In7PbO12 (P-1) (far pair) was studied in r2SCAN+SOC (remark: doubtful: it includes the strain energy of another functional's geometry), where its pair interaction energy (negative = attractive) equals -0.420 eV. Within HSE06, Pd replacing Rh (Pd$_\text{Rh}$) in CaMg$_8$Rh$_4$ intermetallic (I4/mmm) (with 6.25% palladium) (remark: doubtful: the average over energy may be far from the value at the Fermi level itself, and can even change the other way) is found to have a N(E) within ~0.4 eV of E$_F$ of 0.325 states/eV per atom. The (10$\bar{1}$0) face of LiYCu$_2$P$_2$ (lithium yttrium copper phosphide) (P$\bar{3}$m1) (3.4 Å thick film) was studied in r2SCAN+rVV10, where its N(E) within ~0.2 eV of E$_F$ equals 0.275 states/eV per atom. FeTeSe (P2/m) was studied in PBEsol, where its N(E) within ~0.4 eV of E$_F$ equals 0.429 states/eV per atom. ZrCo2Ni4 (I4/mmm) was studied in HSE06 (remark: doubtful: it includes the strain energy of another functional's geometry), where its formation energy from the elements equals -0.18 eV atom⁻¹. Y replacing Zr (Y$_\text{Zr}$) in ZrNiCuSi$_2$ (zirconium nickel copper silicide) (I$\bar{4}$m2) (1 of 5 replaced) was studied in rev-vdW-DF2 (remark: doubtful: it includes the strain energy of another functional's geometry), where its substitution energy E$_{sub}$ equals -0.20 eV. When undoped Sr2SnO4 (Cmce) is measured, the optical gap is 4.6 eV (roughly, at an unstated temperature, by optical absorption). Within GW (G0W0@HSE06), neutral interstitial Sr (Sr$_\text{i}$) in Sr$_2$SnO$_4$ (strontium tin oxide) (Pbam) (28 atoms per supercell) (remark: doubtful) is found to have a theoretical max. energy gap near E$_F$ of 1.639 eV. ordered LaTa$_{0.5}$Nb$_{0.5}$O$_4$ (P2) was studied in GW (G0W0@r2SCAN), where its theoretical max. energy gap near E$_F$ equals 5.310 eV and its theoretical ε(lowest unoccupied) − ε(highest occupied) equals 5.310 eV. The (10-10) surface of Hf2TlC (P63/mmc) (5.7 Å film) was studied in r2SCAN, where its work function equals 3.95 eV. Within HISS, Pb replacing Sn (Pb$_\text{Sn}$) (next to 6 Sn) in Ba$_3$Sn$_8$Bi intermetallic (P3m1) (with 12.5% lead) is found to have a N(E) within ~0.4 eV of E$_F$ of 0.411 states/eV per atom. Within HSE06, the (101) surface of Mg4NiCu (P4/mcc) (4.0 Å film) is found to have a theoretical electronic band gap of 0.00 eV. Within HSE06, a (101) thin film of TaCu$_5$ intermetallic (film thickness ca. 10 Å, Miller indices {301} in the underlying tetragonal lattice, Pt substitution at the outermost Cu positions) is found to have a N(E) within ~0.2 eV of E$_F$ of 0.337 states/eV per atom. Within AM05, a (100) film of VRh2 (about 10 Å thick) is found to have a work function of 4.14 eV. The (11$\bar{2}$0) face of Sn$_3$Ge$_4$C (P3m1) (4.0 Å thick film) was studied in WC, where its theoretical electronic band gap equals 0.00 eV. Fe replacing Ge (Fe$_\text{Ge}$) in ScGeNbO$_6$ (P4$_2$nm) (with 25% iron) was studied in HSE06, where its theoretical max. energy gap near E$_F$ equals 1.709 eV, its theoretical ε(lowest unoccupied) − ε(highest occupied) equals 1.709 eV, its net μ$_{spin}$ per cell equals 4 Bohr magnetons and its maximum spin magnetic moment on a single atom equals 3.449 Bohr magnetons. Within r2SCAN, TiCdTeO$_6$ (P312) is found to have a conduction-band effective mass of 0.52 mₑ. Within r2SCAN, the (101) surface of Zr4CuGa (P4/mcc) (6.1 Å film) is found to have a N(E) within ~0.2 eV of E$_F$ of 1.180 states/eV per atom. The (010) surface of CdZn2Te3 (Imm2) (13.2 Å film) was studied in HSE06, where its theoretical lowest direct bandgap equals 2.242 eV. Within MACE-MPA-0 (machine-learned potential), Fe$_2$PtAl$_3$ intermetallic (P4/mmm) is found to have a lowest optical phonon frequency at Γ (imaginary shown as negative) of 100.2 cm-1. Within r2SCAN, Sc replacing Yb (Sc$_\text{Yb}$) in YbHg intermetallic (Pm$\bar{3}$m) (1 of 16 replaced) (remark: doubtful: the average over energy may be far from the value at the Fermi level itself, and can even change the other way) is found to have a N(E) within ~0.4 eV of E$_F$ of 4.805 states/eV per atom. ordered Sc$_4$PTe$_{0.5}$Se$_{0.5}$S$_2$ (C2/m) was studied in PBEsol, where its theoretical electronic band gap equals 0.00 eV. Within rVV10, neutral antisite W on the Se sublattice (W$_\text{Se}$) (site 5 of 6) in W$_3$TaS$_2$Se$_6$ (Pm) (24 atoms per supercell) is found to have a N(E) within ~0.4 eV of E$_F$ of 0.447 states/eV per atom. Re replacing Y (Re$_\text{Y}$) in monoclinic NbYO$_4$ (1 of 8 replaced) was studied in PBEsol (remark: doubtful: two programs disagree under PBEsol), where its maximum spin magnetic moment on a single atom equals 1.202 Bohr magnetons. Within vdW-DF-cx, neutral antisite K on the Na sublattice (K$_\text{Na}$) (site 2 of 2) in Na$_2$KAsI$_6$ (R3) (40-atom supercell, elemental reference states) (remark: doubtful: it includes the strain energy of another functional's geometry) is found to have an E$_f$ of -0.44 eV.